{"compound": "tetragonal TiNi9Ge2", "space_group": "P4/mmm, tetragonal", "method": "DFT (r2SCAN)", "volume [Å³/atom]": 11.1}
{"compound": "tetragonal ScMnRh6", "space_group": "P4/mmm, tetragonal", "method": "DFT (r2SCAN)", "volume [Å³/atom]": 14.3}
{"compound": "monoclinic Ti2NbTe6", "space_group": "C2/m, monoclinic", "method": "r2SCAN+rVV10", "volume [Å³/atom]": 28.0}
{"compound": "CoPtNpO6", "space_group": "P-31c", "method": "r2SCAN+U", "volume [Å³/atom]": 11.8}
{"compound": "NpSnCl5", "space_group": "P21/m", "method": "r2SCAN+rVV10", "volume [Å³/atom]": 27.7}
{"compound": "C18H19N", "space_group": "C2", "method": "r2SCAN+rVV10", "volume [Å³/atom]": 8.7}
{"compound": "orthorhombic MgHf3Zn4", "space_group": "Pmmm, orthorhombic", "method": "DFT (r2SCAN)", "volume [Å³/atom]": 17.5}
{"compound": "monoclinic KCu4AsS4", "space_group": "P21, monoclinic", "lab value": "volume 19.65 Å³/atom (293 K, diffraction)", "method": "DFT (r2SCAN)", "volume [Å³/atom]": 19.4}
{"compound": "orthorhombic sodium pentafluoroantimonate(III) (Na2SbF5)", "space_group": "P212121, orthorhombic", "method": "DFT (r2SCAN)", "volume [Å³/atom]": 15.2}
{"compound": "Tl3PbCu2F9", "space_group": "C2", "method": "r2SCAN+U", "volume [Å³/atom]": 16.4}
{"compound": "rhombohedral Ba4Ag2Ga", "space_group": "R-3m, rhombohedral", "method": "DFT (r2SCAN)", "volume [Å³/atom]": 38.9}
{"compound": "orthorhombic Ba3ThS7", "space_group": "Imm2, orthorhombic", "method": "r2SCAN+rVV10", "volume [Å³/atom]": 28.2}